Simulation summary

Compound & Space group & observed & Functional & Remark & Mean atomic volume [A^3/atom] \\
\hline
Au1 Pt1 W1 & P4/nmm & - & PET-MAD-S 1.6 (machine-learned potential) & - & 16.3 \\
Au2 Bi2 Ge1 & P1̄ & - & MACE-MPA-0 (machine-learned potential) & - & 24.3 \\
Cs2KNiF6 & Fm-3m & - & r²SCAN & doubtful: the run may have ended in a false, metastable or unconverged electronic or spin state & 18.0 \\
Mn1 Pt3 & P6₃/mmc & Mn1 Pt3 (Pm-3m): volume 14.83 Å³/atom (diffraction) & r²SCAN & - & 15.0 \\
Cu1 In2 P1 Se2 & I4̄m2 & - & r²SCAN & - & 25.0 \\
Hf2 Pd1 S6 & P1̄ & - & PET-MAD-S 1.6 (machine-learned potential) & - & 21.8 \\
CdBeHg2Te4 & I-42m & - & PBEsol & - & 30.8 \\
ZrNb2Pt & Ama2 & - & r²SCAN-L & - & 18.3 \\
Cu4 Sc1 Si4 U1 & Imma & - & PET-OMat-S (machine-learned potential) & - & 15.3 \\
Ag1 Au1 Ga4 Pt2 & Pm & - & optPBE-vdW & - & 17.6 \\
N1 Ta2 & P3̄1m & - & r²SCAN & - & 13.3 \\
As1 Be1 Cs4 P1 & R3m & - & PBEsol & - & 40.0 \\